| Crystal | Space group | Case | Theory | Remark | Result | experiment |
|---|---|---|---|---|---|---|
| ordered Mg<sub>0.75</sub>Zn<sub>0.25</sub>O | Cmmm | (001)-plane biaxial strain: +3.6%, cell clamped out of plane | HSE06 | - | calculated band gap 4.6 eV | - |
| In2Al2As3Sb | R3m | - | PET-MAD-S 1.6 (machine-learned potential) | - | frequency of the lowest Γ-point optical mode (negative values denote imaginary frequencies) 34.45 cm⁻¹ | - |
| BaSrLaRuO6 | R3 | +3% uniaxial strain along [11-20] | rev-vdW-DF2 | not the ground state | net magnetization 0.3 μ_B/atom | - |
| ordered CeMnSi<sub>0.25</sub>Ge<sub>0.75</sub> | I4mm | at a pressure of 15 GPa | MACE-MPA-0 (machine-learned potential) | - | frequency of the lowest Γ-point optical mode (negative values denote imaginary frequencies) 64.42 cm⁻¹ | - |
| Cu<sub>3</sub>Co | R-3m | - | PBEsol | - | frequency of the lowest Γ-point optical mode (negative values denote imaginary frequencies) 23.51 cm⁻¹ | - |
| BaRh<sub>2</sub>As | R-3m | - | MACE-MPA-0 (machine-learned potential) | - | formation enthalpy -0.5 eV atom⁻¹ | - |
| B20 PdGa | - | - | PET-OMAD-S (machine-learned potential) | - | formation enthalpy -0.7 eV atom⁻¹ | formation enthalpy = -143.2 kJ/mol (powder, direct synthesis calorimetry) |
| NaBaBi | P4/nmm | - | PBEsol | doubtful: the gap is so narrow that the bands may be inverted | hole eff. mass (directional harmonic avg.) 0.203 m0 | - |
| Cu2Sb-type MnGeAl | P4/nmm | - | WC | doubtful: it includes the strain energy of another functional's geometry | formation enthalpy -0.1 eV atom⁻¹ | - |
| Hf<sub>2</sub>WAl<sub>3</sub> | R-3m | +3% strain along [0001], no Poisson relaxation | HSE06 | - | frequency of the lowest Γ-point optical mode (negative values denote imaginary frequencies) 101.2 cm⁻¹ | - |
| AgInTe<sub>2</sub> | P3m1 | - | PBEsol | - | formation enthalpy -0.2 eV atom⁻¹ | AgInTe2 (I-42d): formation enthalpy = -123 kJ/mol |
| RuPd2NiGe2 | P-4m2 | +0.5% uniaxial strain along [001] | r2SCAN+rVV10 | - | average volume per atom 14 Å^3/atom | - |
| Na<sub>3</sub>AsS<sub>4</sub> | Pmn2<sub>1</sub> | keeping the Ag<sub>3</sub>AsS<sub>4</sub> lattice | PET-OMAD-S+D3(BJ) (machine-learned potential) | - | frequency of the lowest Γ-point optical mode (negative values denote imaginary frequencies) 10.15 cm⁻¹ | - |
| CaAlSnH | P3m1 | - | r2SCAN | - | average volume per atom 21 Å^3/atom | - |
| SnO | Pmn2<sub>1</sub> | sheared by +1.5% between the [100] and [010] axes | r2SCAN+rVV10 | - | avg. NN distance r<sub>NN</sub> 2.117 Å; min. O–1NN distance 2.117 Å; maximum distance from O to its first-shell neighbors 2.128 Å | - |
| LaH<sub>2</sub>Br | R-3m | - | HSE06+D3 | - | frequency of the lowest Γ-point optical mode (negative values denote imaginary frequencies) 40.54 cm⁻¹ | - |